According to r2SCAN+SOC, AgTlGeCl6 [P312] has an atomic volume of 29 Å^3/atom.
According to rVV10, triclinic C2F6O3 [P-1] (pressurized to 1.5 GPa) has an atomic volume of 11 Å^3/atom. In experiments on C2F6O3 (P-1) at ambient pressure, the volume is 12.73 Å³/atom (diffraction).